## orthorhombic TaAlRu3 in Cmcm
LDA results
volume: 14 Å³/atom

## tetragonal ordered PbS0.25Se0.5Te0.25 in P4/mmm
PET-OMat-S (machine-learned potential) results
volume: 31 Å³/atom

## tetragonal ordered Cd0.8Zn0.2Se0.2Te0.8 in I-4m2, biaxially strained by -2.25% in the (001) plane
PBEsol+D3(BJ) results
volume: 30 Å³/atom

## B11 TiAu in P4/nmm
GGA-PBEsol results
volume: 16 Å³/atom
measured: TiAu (Pm-3m): volume = 17.23 Å³/atom (diffraction)

## tetragonal Mn3Pt2 in P4/mmm, uniaxially strained by +1% along [100]
r²SCAN results
remark: not the ground state; doubtful
volume: 15 Å³/atom

## monoclinic Tl2HgTe2 in P21/m
SG4 results
volume: 31 Å³/atom

## Zr5Zn in P-62m
PET-MAD-S 1.6 (machine-learned potential) results
volume: 22 Å³/atom

## tetragonal ordered HgSn0.5Ge0.5As2 in I-4
HSE results
volume: 27 Å³/atom

## tetragonal LiCo2Ge in I4/mmm
HSE results
volume: 10 Å³/atom
measured: LiCo2Ge (Fm-3m): volume = 11.41 Å³/atom (diffraction)

## Ta3Mo3Pt2 in R32
optB86b-vdW results
volume: 16 Å³/atom

## rhombohedral YSc2In2N5 in R-3m, biaxially strained by -2.25% in the (0001) plane
PET-OMAD-S+D3(BJ) (machine-learned potential) results
volume: 12 Å³/atom

## orthorhombic CsNa2Bi in Pmmn
GGA-PBEsol results
volume: 40 Å³/atom

## tetragonal CaRuP in P4/nmm
r²SCAN results
remark: doubtful: the cell's symmetry or starting geometry may have kept it from a lower structure
volume: 18 Å³/atom

## monoclinic Ca2Mn2Ge2C in C2/m
HSE12s results
remark: doubtful
volume: 20 Å³/atom

## Ba3Sr4O7 in Immm, -2.4% uniaxial strain along [001]
GGA-PBEsol results
volume: 18 Å³/atom

## InBiO4 in Cmmm
HSE results
volume: 13 Å³/atom